MnNa<sub>2</sub>Cl<sub>4</sub> (0 1 0) [Pbam], 11.7 Å film
functional: DFT (PBEsol)
mean distance to the nearest neighbour: 2.545 Å
distance between the film's outermost nuclei: 10.44 Å
shortest distance between two atoms: 2.402 Å

Ga4Te3S [P3m1], neutral Ga vacancy (site 1 of 4), under -2% of biaxial strain in the (0001) plane, 32-atom cell, from the pure elements
functional: r2SCAN meta-GGA
remark: doubtful: it includes the strain energy of another functional's geometry
formation energy: 2.00 eV

monoclinic zirconium oxide (0 0 1), 5.2 Å film
functional: DFT (PBEsol)
mean distance to the nearest neighbour: 1.975 Å
distance between the film's outermost nuclei: 4.451 Å
shortest distance between two atoms: 1.960 Å

Al<sub>12</sub>Sb<sub>3</sub>PAs<sub>8</sub> [Cm]
functional: DFT-LDA
remark: doubtful: it includes the strain energy of another functional's geometry
formation energy: -0.40 eV per atom

Si<sub>2</sub>CGe (11-20) [P3m1], 3.4 Å film
functional: DFT (PBEsol)
ionization energy: 4.89 eV

CdI2-type germanium(II) iodide
functional: HSE06@PBE
calculated band gap: 2.59 eV
experiment: band gap = 2.59 eV (optical measurement)

Bi3SbTe6 [Cm], sheet, 2 layers
functional: HSEsol
ionization energy: 5.23 eV

VTa [Cmmm]
functional: DFT (PBE)
density of states within about 0.2 eV of the Fermi level: 1.721 states/eV per atom
mean Fermi velocity: 3.932 10⁵ m/s

Ti2CrWC4 [R-3m]
functional: PET-OMat-S (machine-learned potential)
elastic constant C44: 175.6 GPa
highest zone-centre vibration of the computed cell: 676.2 cm⁻¹
Poisson's ratio (Hill average): 0.244
longitudinal speed of sound in a polycrystal: 7.636 km/s
transverse speed of sound in a polycrystal: 4.446 km/s
elastic Debye temperature: 685.0 K

In7Te10 [R32], Sb substituting for Te (site 2 of 5), 1 in 20
functional: AM05
calculated widest gap near the Fermi level: 0.992 eV
calculated gap between filled and empty levels: 0.000 eV

TiLiO<sub>2</sub>, slab cut parallel to the (001) plane, about 8 Å thick, with Ni for the outermost Ti
functional: DFT (PBEsol)
work function: 4.40 eV

K3ZnH5 [I4/mcm], neutral K vacancy (10-fold site), relative to the pure elements, supercell of 36 atoms
functional: DFT (PBEsol)
formation energy: 3.36 eV

GaCu<sub>2</sub>ScO<sub>4</sub> [P-3m1]
functional: MACE-MPA-0 (machine-learned potential)
formation energy: -1.97 eV per atom

LuScNi2Sb2 [R3m], (11-20) surface, 8.6 Å film
functional: DFT (PBEsol)
electron affinity: 3.73 eV

galena (lead sulphide), (0 0 1) face, 15.0 Å film
functional: PW91
remark: doubtful: it includes the strain energy of another functional's geometry
surface energy: 0.20 J/m²

Ta<sub>2</sub>AsP (0 1 0) [Imm2], 10.2 Å film
functional: DFT-LDA
work function: 4.93 eV